Calculated properties

NbMoO4 (C2/m), -1.2% biaxial strain in the (010) plane | r2SCAN meta-GGA | maximum distance from Nb to its first-shell neighbors: 2.076 Å | strain along the (010) plane normal: 0.196 %
10H-SiC (P3m1) | PBE0@PBE | theoretical Eg^dir: 4.823 eV [experiment: SiC (3C, F-43m): smallest direct gap = 6.0 eV (298 K)]
ordered Cd0.25Mg0.75S0.75Se0.25 (#156) | DFT (PBEsol) | C13: 40.20 GPa | C33: 87.27 GPa | C44: 15.01 GPa | Hill-averaged Poisson ratio: 0.363 | speed of sound (longitudinal, polycrystalline): 5.027 km/s | polycrystalline transverse sound velocity: 2.332 km/s
dichromium pentafluoride (#15) | DFT (PBE) | minimum distance from Cr to its nearest neighbors: 1.922 Å | maximum distance from Cr to its first-shell neighbors: 1.988 Å
Y4ZrCo25 (Cmmm) | DFT (PBE) | unit-cell parameter a: 4.879 Å | unit cell dimension b: 42.38 Å | cell length c: 3.949 Å
Ca2 K3 O6 Sb1 (#70), under uniaxial strain of -3.6% in the [010] direction, other dimensions fixed | DFT (PBEsol) | mean nearest-neighbour distance: 2.215 Å | minimum distance from Ca to its nearest neighbors: 2.298 Å | maximum distance from Ca to its first-shell neighbors: 2.440 Å
ordered Ga0.5In0.5N (#123) | DFT (PBE) | C44: 137.8 GPa | Hill-averaged Poisson ratio: 0.251 | speed of sound (longitudinal, polycrystalline): 6.391 km/s | polycrystalline transverse sound velocity: 3.688 km/s | Debye temperature (elastic): 538.2 K
A-type yttrium sesquioxide (#164), under biaxial strain of +1% in the (0001) plane | revPBE | reciprocal of the direction-averaged inverse hole effective mass: 0.937 m_0 | energy relative to the unstrained structure: 2.012 meV per atom | ⟨σ∥⟩ (tension positive): 2.561 GPa
aluminium arsenide (#205) | LAK | theoretical Eg: 1.02 eV [experiment: AlAs (F-43m): band gap = 2.16 eV]
ordered InSe0.75S0.25, nanosheet, +2% in-plane biaxial strain | DFT (PBE) (remark: doubtful) | conduction band minimum below the vacuum level: 4.75 eV
C1 Ge1 S1 Zn1 (#25) | DFT (PBE) | min. optical phonon freq. at Γ (imag. as negative): 128.9 cm^-1
Cs3ScI6 (Fm-3m) | DFT (PBE) | enthalpy of formation: -1.55 eV per atom
w-boron nitride (#186), under biaxial strain of -1.2% in the (0001) plane | HSE06 hybrid DFT | theoretical Eg: 6.56 eV [experiment: unstrained BN (hexagonal, P63/mmc): band gap = 5.96 eV (indirect)]
Ca1 Hg1 S4 Zn2 (#156) | DFT (PBE) | reciprocal of the direction-averaged inverse hole effective mass: 0.413 m_0
Al9 Ba1 Fe2 (#191), under biaxial strain of -1.5% in the (0001) plane | PET-MAD-S 1.6 (machine-learned potential) | cell volume per atom: 17.7 Å³/atom
Ag1 As2 Mn1 Sr1 (#119) | optB88-vdW (remark: doubtful: it includes the strain energy of another functional's geometry) | enthalpy of formation: -0.48 eV per atom
Co2 Fe1 Pd2 (#160) | revTPSS | mean density of states in a window of roughly ±0.2 eV centred on EF: 0.932 states/eV per atom | spin polarisation near the Fermi level: -62.11 % | maximum atom-resolved spin moment: 2.771 μ_B
zinc-blende gallium(III) antimonide (#216) | DFT (PBE) (remark: without LO-TO splitting) | ω_max(Γ): 210 cm^-1 [experiment: highest zone-centre phonon = 226 cm⁻¹ (by Raman scattering, on a bulk sample)]
Mo2 Ti1 (#69), under biaxial strain of +1% in the (010) plane | DFT (PBEsol) | mean density of states in a window of roughly ±0.2 eV centred on EF: 1.058 states/eV per atom | Fermi velocity averaged over the Fermi surface: 4.557 10⁵ m/s | energy relative to the unstrained structure: 2.828 meV per atom | ⟨σ∥⟩ (tension positive): 3.196 GPa
hexagonal dilithium peroxide (#194) | GW (G₀W₀@PBE) | theoretical Eg: 5.31 eV [experiment: optical gap = 3.0 eV (powder, 295 K, UV/Vis diffuse reflectance)]
Al4 Cu1 (#68) | DFT (PBEsol) | crystallographic density Dx: 3.445 g/cm³ | mean nearest-neighbour distance: 2.442 Å | unit cell dimension b: 10.86 Å | average distance from the Cu site to its 8 nearest neighbors: 2.464 Å
Co1 Ti1 (#221), under biaxial strain of -4.5% in the (001) plane | MEAM (force field) (remark: without LO-TO splitting) | ω_max(Γ): 305 cm^-1
Ir5Ge2Si3 (P4/mmm) | SevenNet-0 (machine-learned potential) | min. optical phonon freq. at Γ (imag. as negative): -78.17 cm^-1
ordered Rb0.5K0.5NbO3 (#123), under uniaxial strain of +1.6% in the [001] direction | B3LYP | theoretical Eg^dir: 3.181 eV
rutile-type zirconium(IV) oxide | DFT (PBE) | min. optical phonon freq. at Γ (imag. as negative): 116.2 cm^-1 | mean electronic dielectric constant ε∞: 5.092 | n∞ (orientational average): 2.256 | birefringence (ne − no): 0.145 [experiment: ZrO2 (baddeleyite, P21/c): size of the birefringence = 0.07 (greatest minus least index); ZrO2 (phase not stated): refractive index = 2.19 (average index); ZrO2 (tetragonal, P42/nmc): electronic permittivity = 4.9 (orientation average)]
As1 Sb3 (#8), under biaxial strain of -0.5% in the (100) plane | r2SCAN meta-GGA (remark: doubtful) | mean density of states in a window of roughly ±0.2 eV centred on EF: 0.064 states/eV per atom
willemite-II trisilicon tetranitride (#220) | GFN1-xTB (tight binding) | cell volume per atom: 10.4 Å³/atom [experiment: Si3N4 (P63/m): volume = 10.42 Å³/atom (diffraction)]
ice XI (dihydrogen monoxide) | PBE+D3(BJ) | cell volume per atom: 9.6 Å³/atom [experiment: volume = 10.72 Å³/atom (diffraction)]
ZnSiN2 (R-3m) | MACE-MPA-0 (machine-learned potential) | C11: 422.2 GPa | C12: 116.6 GPa | C13: 46.56 GPa | C33: 324.6 GPa | C44: -13.52 GPa
C1 Ge5 Si4 Sn2 (#8), at 6 gigapascals | r2SCAN meta-GGA | unit-cell parameter a: 20.12 Å | unit cell dimension b: 3.788 Å | cell length c: 6.703 Å | crystallographic density Dx: 4.998 g/cm³ | mean nearest-neighbour distance: 2.266 Å | minimum distance from Sn to its nearest neighbors: 2.208 Å
O5 Sn1 W1 (#6), under biaxial strain of +1% in the (001) plane | PBE0@PBE | theoretical Eg^dir: 3.312 eV
NbMo3 (R-3m) | MACE-MPA-0 (machine-learned potential) | C44: 133.0 GPa | Hill-averaged Poisson ratio: 0.343 | speed of sound (longitudinal, polycrystalline): 6.597 km/s | polycrystalline transverse sound velocity: 3.225 km/s | Debye temperature (elastic): 425.5 K